First-principles data

Within HSE06, monoclinic Sr2HfSnO6 in C2/m is found to have a calculated band gap of 5.89 eV.

InGa2P2As in I-4m2 (at 3 GPa) was studied in PET-OMat-S (machine-learned potential), where its volume equals 22.7 Å³ per atom.

Within PET-OMat-S (machine-learned potential), V2CuC in R-3m (remark: without LO-TO splitting) is found to have a top optical phonon of 715 cm⁻¹.

Within PBEsol, rhombohedral Hf2TaV3N6 in R32 is found to have a bulk modulus of 311 GPa.

monoclinic SrPb5Te6 in C2/m was studied in r²SCAN, where its calculated band gap equals 1.42 eV.

Within WC, trigonal SrLaAu2P2 in P-3m1 is found to have a density of states within about 0.2 eV of the Fermi level of 0.355 states/eV per atom.

Cd3Ag in Cmmm was studied in PBEsol (remark: doubtful: two programs disagree under PBEsol), where its volume equals 19.2 Å³ per atom.

tetragonal MgSe (magnesium selenide) in P4_2/mnm (+0.8% biaxial strain in the (100) plane) was studied in HSE06, where its calculated smallest direct gap equals 3.609 eV. Experimentally, unstrained MgSe (zinc blende, F-43m) has a band gap of 4.05 eV (300 K).

orthorhombic BiGaO3 in Pcca (-1.2% uniaxial strain along [001]) was studied in r²SCAN, where its volume equals 13.8 Å³ per atom.

monoclinic Au2SiS3 in Cc was studied in vdW-DF-C09, where its volume equals 19.8 Å³ per atom.

Within HSE06, BiInO3 in Pna21 (+1% biaxial strain in the (010) plane) is found to have a volume of 14.3 Å³ per atom. As measured, unstrained BiInO3 (Pna21) has a volume of 13.99 Å³/atom (diffraction).

orthorhombic Al2BiSbO8 in Immm was studied in r²SCAN+D4 (remark: doubtful: it includes the strain energy of another functional's geometry), where its energy of mixing from AlBiO4 and AlSbO4 in the Cmmm structure equals 7.108 meV/atom.